Calculated properties

- Al5PSb4 (Imm2, no. 44): PET-OMat-S (machine-learned potential) K_0 53 GPa
- Ga2AlIn3N6 (Cm, no. 8): GFN1-xTB (tight binding) K_0 87 GPa
- CrMoB4 (R-3m, no. 166): SevenNet-l3i5 (machine-learned potential) K_0 284 GPa
- WVSi4 (C2/m, no. 12): SevenNet-l3i5 (machine-learned potential) K_0 206 GPa
- Ta2HfC3 (P2/m, no. 10): PET-OMat-S (machine-learned potential) K_0 285 GPa
- Au3Li2Rb (P-3m1, no. 164): DFT (PBE) K_0 27 GPa
- Cd4Te3Se (P-43m): vdW-DF-cx K_0 47 GPa
- half-Heusler LiCdAs (F-43m): rev-vdW-DF2 K_0 46 GPa
- Ca3SrO4 (C2/m, no. 12): MACE-MPA-0+D3(BJ) (machine-learned potential) K_0 109 GPa
- Cd2TeSe (P-4m2): PET-MAD-S 1.6+D3(BJ) (machine-learned potential) K_0 44 GPa
- BSb (F-43m): PET-OMAD-S (machine-learned potential) K_0 99 GPa
- SnPb3Te4 (Pm-3m): MACE-MPA-0 (machine-learned potential) K_0 38 GPa
- VNbN2 (P3m1, no. 156): PET-MAD-S 1.6 (machine-learned potential) K_0 226 GPa
- Si5Ge4Sn (Imm2, no. 44): GFN1-xTB (tight binding) K_0 76 GPa
- YInGe2O7 (C2): MACE-MPA-0 (machine-learned potential) K_0 120 GPa
- Ge5SiN8 (F-43m, no. 216): DFT (PBEsol) K_0 257 GPa
- Pt2Co5Fe7 (Cmmm, no. 65): EAM (force field) (remark: doubtful: it relaxed to a cell whose proportions differ from the given one's by over 8%) K_0 213 GPa
- NbMo2ReS8 (Pm): PET-MAD-S 1.6+D3(BJ) (machine-learned potential) K_0 54 GPa
- RuCoAl2 (P4/mmm, no. 123): DFT (r2SCAN) K_0 208 GPa
- AlBi2ScO6 (R3, no. 146): MACE-MPA-0 (machine-learned potential) K_0 94 GPa
- VLi6Br4Cl4 (I4/mmm, no. 139): PET-OMat-S (machine-learned potential) K_0 24 GPa
- TiMgO3 (R32, no. 155): SevenNet-0 (machine-learned potential) K_0 162 GPa [expt.: TiMgO3 (R-3): bulk modulus 161 GPa (single crystal, high-pressure single-crystal X-ray diffraction)]
- Ga2Te2Se (Cc, no. 9): MACE-MPA-0 (machine-learned potential) K_0 25 GPa [expt.: Ga2Te2Se (defect zincblende, semi-periodic 2D vacancy structures, F-43m): bulk modulus 40.5 GPa (powder, 300 K, high-pressure X-ray diffraction in diamond anvil cell)]
- Ga2In2AlP5 (I-4m2, no. 119): GFN1-xTB (tight binding) K_0 72 GPa
- RuIrO4 (Cmmm, no. 65): SevenNet-l3i5 (machine-learned potential) K_0 256 GPa
- Hg8Se3STe4 (P3m1): PET-OMat-S (machine-learned potential) K_0 36 GPa
- MoWTaP3 (Cm, no. 8): PET-OMAD-S (machine-learned potential) K_0 218 GPa
- In2SbAs (P-4m2): DFT (PBEsol) K_0 49 GPa
- ilmenite NbLiO3: DFT (r2SCAN) K_0 91 GPa [expt.: NbLiO3 (R3c): bulk modulus 112 GPa]
- GaNaSSe (P3m1, no. 156): DFT (PBE) K_0 49 GPa
- zinc-blende SiSn: DFT (PBE) K_0 55 GPa
- Nb4As3P (C2, no. 5): SevenNet-l3i5 (machine-learned potential) K_0 177 GPa